Computed values

| crystal | symmetry | system | experiment | theory | remark | result |
|---|---|---|---|---|---|---|
| IrNbPb2O6 | #225 | - | - | LDA | - | Poisson's ratio from the Hill-averaged bulk and shear moduli 0.420; longitudinal sound velocity v_l (polycrystalline) 5.036 km s⁻¹; transverse sound velocity v_t of the polycrystalline aggregate 1.866 km s⁻¹; θ_D from elastic constants 272.1 K |
| VBaO3 | #11 | - | - | BEEF-vdW | - | net magnetic moment μ 0.20 μB/atom |
| CoRhMnHf | #216 | - | - | PET-OMat-S (machine-learned potential) | - | bulk modulus B 149 GPa |
| AlFe2V | #123 | - | - | PBEsol | - | density of states N(E) averaged over approximately E_F ± 0.2 eV 0.461 states/eV per atom; average Fermi velocity 1.917 10⁵ m/s |
| rhombohedral BiBa2SbO6 | - | - | volume 15.66 Å³/atom (diffraction) | HSE06 | - | atomic volume 15.6 Å3/atom |
| CoIr3 | #139 | -2% strain applied along the [001] axis | - | r2SCAN | doubtful | orbital part of the moment on the most strongly magnetic element 0.037 μB; E_strained − E_unstrained 6.524 meV/atom; σ (uniaxial, tension positive) -7.714 GPa |
| Ni4CoPd | #47 | - | - | SevenNet-l3i5 (machine-learned potential) | - | atomic volume 11.6 Å3/atom |
| NbSb | #198 | - | - | r2SCAN | - | formation energy per atom -0.23 eV atom⁻¹ |